Q: What does HSE03 give for CuAu-I-type MnPt (+1% biaxial strain in the (100) plane)?
A: The magnetization M is 0.00 μB/atom.

Q: What does TM give for Ir13Mn3 (Amm2) (remark: not the ground state)?
A: The magnetization M is 0.49 μB/atom.

Q: What does LDA give for Cd12V (Im-3)?
A: The magnetization M is 0.17 μB/atom.

Task: estimate the PBEsol+U result for Cu2FeSiS4 (Pmn21) (spins 90° spiral).
Answer: magnetization M 0.00 μB/atom

Q: What does TASK give for Co3Ru4Mo (Cmm2) (at 1.5 GPa) (remark: doubtful)?
A: The magnetization M is 0.58 μB/atom.

Task: estimate the GGA-PBEsol result for Ni2Cu4SiGeO10 (Cm) (+2.25% uniaxial strain along [001], other dimensions held) (remark: doubtful: two programs disagree under PBEsol).
Answer: magnetization M 0.23 μB/atom

Q: What does LDA give for PdFeSb (P4/nmm) (spins up-down-up-down)?
A: The magnetization M is 0.00 μB/atom.

Q: What does LDA give for PtCuSr3O6 (C2/c)?
A: The magnetization M is 0.00 μB/atom.

Task: estimate the OFR2 result for fct iron platinum (at 2 GPa).
Answer: magnetization M 1.63 μB/atom
Experiment gives FePt (P4/mmm) at ambient pressure a net moment of 1.7 μB/atom.

Q: What does GGA-PBEsol give for Ni4Co5Ir (P3m1) (at 5 GPa)?
A: The magnetization M is 1.09 μB/atom.

Q: What does r²SCAN give for Pb2Co (C2/m)?
A: The magnetization M is 0.46 μB/atom.

Task: estimate the LDA result for nickel (Im-3m).
Answer: magnetization M 0.00 μB/atom
Experiment gives Ni (bcc, Im-3m) a saturation moment per atom of 0.52 μB (film, grown on GaAs(100), thickness up to 3.5 nm).